DFT results

[DFT-r2SCAN] Hf0.5Ti0.5Si in Pnma, random solid solution: volume = 15.9 Å³/atom
[DFT-r2SCAN] alpha-copper pyrophosphate in C2/c: volume = 11.2 Å³/atom [experiment: volume 10.97 Å³/atom (diffraction)]
[DFT-r2SCAN] Mg2Si0.486Sn0.514 in Fm-3m, random solid solution: volume = 23.5 Å³/atom
[r2SCAN+rVV10] Ga0.896In0.104Se in R3m, random solid solution: volume = 25.0 Å³/atom
[DFT-r2SCAN] MgBi0.214Ta1.786O6 in P42/mnm, random solid solution: volume = 11.5 Å³/atom
[DFT-r2SCAN] Er0.25Gd0.75VO4 in I41/amd, random solid solution: volume = 13.5 Å³/atom
[DFT-r2SCAN] YCo5Si3 in P63/m: volume = 12.5 Å³/atom
[r2SCAN+rVV10] NbSe2.25S0.75 in P21/m, random solid solution: volume = 21.1 Å³/atom
[r2SCAN+rVV10] LiGa(NH2)4 in P21/c: volume = 8.3 Å³/atom
[r2SCAN+rVV10] Ba6RhN2 in C2/m: volume = 37.1 Å³/atom
[DFT-r2SCAN] In0.25Mn0.75Pd3 in I4/mmm, random solid solution: volume = 15.2 Å³/atom
[r2SCAN+rVV10] La0.267Pb0.733Te in Fm-3m, random solid solution (remark: The cell didn't keep the structure that is given, since its atoms moved up to 1.1 Å from their sites, so its values are those of a distorted form): volume = 35.2 Å³/atom
[DFT-r2SCAN] La2Cu0.5Pd0.5O4 in I4/mmm, random alloy: volume = 14.7 Å³/atom
[DFT-r2SCAN] Mn0.75Co0.25Pt3 in Pm-3m, random alloy: volume = 14.8 Å³/atom
[DFT-r2SCAN] In1.792Lu0.208O3 in Ia-3, random alloy: volume = 13.2 Å³/atom
[r2SCAN+U+rVV10] Li2CeMnCl8 in P2/m: volume = 23.8 Å³/atom